Computed values

Crystal; Symmetry; Case; Functional; Remark; Volume [Å³ per atom]; expt.
GaY2Lu3N6; P-6m2; -; r2SCAN meta-GGA; -; 15.5; -
SnGeSi2O8; Immm; -; LAK; -; 9.3; -
Pt5Rh; C2/m; -; DFT (PBEsol); -; 14.8; -
YZrCu2; Fm-3m; -; r2SCAN+D3(BJ)-ATM; -; 18.7; -
Sc2Ge; P4/nmm; -; PET-MAD-S 1.6 (machine-learned potential); -; 20.9; -
K2Sb2STe2Se; P1; -; AM05; -; 36.7; -
BiNbO4; Cmc21; +2.25% uniaxial strain along [010]; HSE06 hybrid DFT; -; 14.2; unstrained BiNbO4 (P-1): volume = 13.55 Å³/atom (diffraction)
InSb2O4Br; P4/mmm; -; DFT (PBEsol); -; 15.5; -
Rh2MgB2; I4/mmm; -; DFT (PBEsol); -; 11.5; -
MnNaSe2; I-4m2; -; DFT-LDA; -; 22.0; -
VNa3O4; P-43m; -; PET-OMat-S (machine-learned potential); -; 15.4; -
Mo3S4SeTe; Cm; -; r2SCAN+D3(BJ); -; 19.7; -
B1 HfC; -; -; rVV10; -; 12.8; -
SnAuNi2; Fm-3m; -; LAK; -; 15.3; -
Au3Ru; Pm-3m; -; PET-OMat-S (machine-learned potential); -; 17.0; -
CdV2Cl6; C2/m; -; rVV10; not the ground state; 23.0; -